First-principles data

In2GaSb3 (indium gallium antimonide) [P3m1, trigonal] by DFT-LDA -> elastic stiffness coefficient c33 94.07 GPa, elastic stiffness coefficient c44 22.43 GPa, Hill-averaged Poisson ratio 0.281, empirically estimated Vickers hardness 3.765 GPa, longitudinal sound speed in the polycrystalline material 3.764 km s⁻¹, vt (polycrystal) 2.075 km s⁻¹
NbSiC2 [P63mc, hexagonal] by GGA-PBEsol -> elastic stiffness coefficient c33 392.8 GPa, elastic stiffness coefficient c44 40.99 GPa
TaMoS2Se2 [P-6m2, hexagonal] by PBE+D3(BJ) -> elastic stiffness coefficient c33 64.19 GPa, elastic stiffness coefficient c44 14.31 GPa
InPS4 [I-4, tetragonal] by DFT-LDA -> elastic stiffness coefficient c33 39.65 GPa, elastic stiffness coefficient c44 22.33 GPa, Hill-averaged Poisson ratio 0.278, longitudinal sound speed in the polycrystalline material 3.723 km s⁻¹, vt (polycrystal) 2.065 km s⁻¹, elastic-constant Debye temperature TD 242.2 K [expt.: C33 40.56 GPa (Brillouin scattering), C44 22.8 GPa (Brillouin scattering)]
ScAlN2 (scandium aluminum nitride) [P4/mmm, tetragonal] by GGA-PBEsol -> elastic stiffness coefficient c33 404.9 GPa, elastic stiffness coefficient c44 201.4 GPa
hcp Re [P63/mmc] by GGA-PBEsol -> elastic stiffness coefficient c33 711.8 GPa, elastic stiffness coefficient c44 174.4 GPa, Hill-averaged Poisson ratio 0.291, longitudinal sound speed in the polycrystalline material 5.516 km s⁻¹, vt (polycrystal) 2.993 km s⁻¹, elastic-constant Debye temperature TD 407.2 K [expt.: C33 683 GPa (hcp), C44 161 GPa (hexagonal, single crystal, 298 K), Poisson's ratio 0.293, longitudinal speed of sound 5.36 km/s (298 K), transverse speed of sound 2.89 km/s (polycrystal), Debye temperature 430 K (calorimetric, low-temperature limit)]
AgGaTe2 [I-42d] by r2SCAN meta-GGA -> elastic stiffness coefficient c33 58.82 GPa, elastic stiffness coefficient c44 24.74 GPa, Hill-averaged Poisson ratio 0.328, longitudinal sound speed in the polycrystalline material 3.472 km s⁻¹, vt (polycrystal) 1.758 km s⁻¹, elastic-constant Debye temperature TD 187.5 K [expt.: longitudinal speed of sound 2.99 km/s, Debye temperature 212 K (chalcopyrite)]
SrMg2Bi2 intermetallic [P-3m1, trigonal] by r2SCAN meta-GGA -> elastic stiffness coefficient c33 65.33 GPa, elastic stiffness coefficient c44 26.46 GPa
CdZnS2 (cadmium zinc sulfide) [P3m1, trigonal] by GGA-PBEsol -> elastic stiffness coefficient c33 127.5 GPa, elastic stiffness coefficient c44 19.96 GPa, Hill-averaged Poisson ratio 0.345, longitudinal sound speed in the polycrystalline material 4.637 km s⁻¹, vt (polycrystal) 2.257 km s⁻¹, elastic-constant Debye temperature TD 269.7 K
PbSi5 (lead silicide) [P3m1, trigonal] by r2SCAN meta-GGA -> elastic stiffness coefficient c33 164.3 GPa, elastic stiffness coefficient c44 43.79 GPa, Hill-averaged Poisson ratio 0.246, longitudinal sound speed in the polycrystalline material 5.708 km s⁻¹, vt (polycrystal) 3.315 km s⁻¹, elastic-constant Debye temperature TD 385.7 K
InScN2 [P3m1] by GGA-PBEsol -> elastic stiffness coefficient c33 158.4 GPa, elastic stiffness coefficient c44 48.50 GPa
GaYN2 (gallium yttrium nitride) [P3m1, trigonal] by GGA-PBE -> elastic stiffness coefficient c33 172.5 GPa, elastic stiffness coefficient c44 31.17 GPa, Hill-averaged Poisson ratio 0.356, longitudinal sound speed in the polycrystalline material 5.741 km s⁻¹, vt (polycrystal) 2.711 km s⁻¹, elastic-constant Debye temperature TD 367.1 K
B4 MgSe by GGA-PBEsol -> elastic stiffness coefficient c33 68.28 GPa, elastic stiffness coefficient c44 13.75 GPa, Hill-averaged Poisson ratio 0.363, longitudinal sound speed in the polycrystalline material 4.530 km s⁻¹, vt (polycrystal) 2.103 km s⁻¹, elastic-constant Debye temperature TD 237.5 K
InGa3S4 (indium gallium sulfide) [P3m1, trigonal], lattice parameters set to InGa3Se4 values by PBE+D3(BJ) -> elastic stiffness coefficient c33 7.03 GPa, elastic stiffness coefficient c44 5.45 GPa, Hill-averaged Poisson ratio 0.129
CSi5 [P3m1] by GGA-PBE -> elastic stiffness coefficient c33 257.2 GPa, elastic stiffness coefficient c44 61.39 GPa, Hill-averaged Poisson ratio 0.238, empirically estimated Vickers hardness 9.389 GPa, longitudinal sound speed in the polycrystalline material 8.535 km s⁻¹, vt (polycrystal) 5.003 km s⁻¹
Mg2CdZnO4 (magnesium cadmium zinc oxide) [P4/mmm, tetragonal] by GGA-PBEsol -> elastic stiffness coefficient c33 255.8 GPa, elastic stiffness coefficient c44 86.79 GPa